First-principles data

crystal	space group	system	measured	method	remark	result
Sr<sub>2</sub>OsGa	R3m	-	-	r2SCAN	-	crystal density 5.442 g cm⁻³; mean nearest-neighbor separation 2.857 Å; cell parameter a 4.287 Å; average distance from the Os site to its 3 nearest neighbors 2.475 Å
Sr<sub>4</sub>Pd<sub>4</sub>Sb<sub>3</sub>As	Imm2	-	-	r2SCAN	-	formation energy from the elements -1.03 eV atom⁻¹
cubic zinc peroxide	-	+1% biaxial strain parallel to (001)	-	r2SCAN	without LO-TO splitting	maximum zone-center phonon frequency (no LO-TO splitting) 877 cm⁻¹
Rb<sub>2</sub>HfBrI<sub>5</sub>	I4mm	-	-	r2SCAN	-	orientationally averaged electronic relative permittivity ε<sub>r</sub>,∞ 3.677; n<sub>∞</sub> (orientational average) 1.917; refractive index difference n<sub>e</sub> − n<sub>o</sub> -0.039
NiAs-type niobium monosulfide	P6<sub>3</sub>/mmc	optimized from the NiAs prototype	-	PBEsol+SOC	-	electronic DOS in a window of about ±0.2 eV centered on the Fermi energy 0.652 states/eV per atom; mean Fermi speed 5.191 10⁵ m/s
Sc<sub>2</sub>AlF<sub>9</sub>	P-3m1	-0.8% biaxial strain parallel to (0001)	-	HSE06	-	cell volume per atom 14.7 Å^3/atom
AuAsTe<sub>4</sub>	C2/m	uniaxial strain ε = -0.75% along [100]	-	PBEsol	-	longest Au–neighbour distance in the first coordination sphere 2.842 Å; average strain perpendicular to the loading direction 0.300 %
Ga<sub>2</sub>Al<sub>3</sub>N<sub>5</sub>	Imm2	under an applied pressure of 20 GPa	Al0.6Ga0.4N (alloy, wurtzite, P63mc): band gap 4.72 eV (film, 295 K, optical transmission)	HSE06	-	calculated E<sub>g</sub> (direct) 4.703 eV